Simulation summary

BaCaHfTiO₆ [I4̄] by GLLB-SC => calculated lowest direct bandgap 5.204 eV
Pb₂SnTiO₆ [P4/mmm] by DFT (PBE) => calculated lowest direct bandgap 1.743 eV
LiAuF₆ [R3̄] by HSE06@PBE => calculated lowest direct bandgap 4.393 eV
rutile NiF₂, under biaxial strain of +0.8% in the (001) plane by HSE06 hybrid DFT => calculated lowest direct bandgap 5.958 eV, max. atomic spin moment m_s 1.781 μB; vs observed: unstrained NiF2 (P42/mnm): band gap = 9.0 eV; unstrained NiF2 (rutile, P42/mnm): ordered moment = 2 μB (for Ni)
Li2TaNbO6 [R3], +1% uniaxial strain along [0001] by HSE06@PBE => calculated lowest direct bandgap 5.464 eV
defect chalcopyrite CdAl₂S₄ [I4̄], pressurized to 6 GPa by HSE06@PBE => calculated lowest direct bandgap 4.221 eV; vs observed: CdAl2S4 (I-4): optical gap = 3.94 eV (assuming a direct transition, at 85 K, from optical transmittance and reflectance, on a single crystal)
WSSe, two-dimensional structure, in-plane ε_xx = ε_yy = +1% by DFT (PBEsol) => calculated lowest direct bandgap 1.699 eV
HfSnSe4 [P-3m1] by PBE+D3(BJ) => calculated lowest direct bandgap 0.946 eV
β-Si₃N₄, +3% shear deformation between [112̄0] and [11̄00] by HSE06@PBE => calculated lowest direct bandgap 6.029 eV; vs observed: unstrained Si3N4 (cubic spinel, Fd-3m): band gap = 4.8 eV (powder, soft X-ray absorption and emission spectroscopy)
ScGaO₃ [R3c], pressurized to 10 GPa by PBE0 => calculated lowest direct bandgap 6.665 eV
Mo₄S₃Te₅ [Pm], under biaxial strain of +1.5% in the (001) plane by PBE+D3(BJ) => calculated lowest direct bandgap 0.945 eV
SnZrGe2Si2N8 [Pm] by r2SCANh => calculated lowest direct bandgap 2.993 eV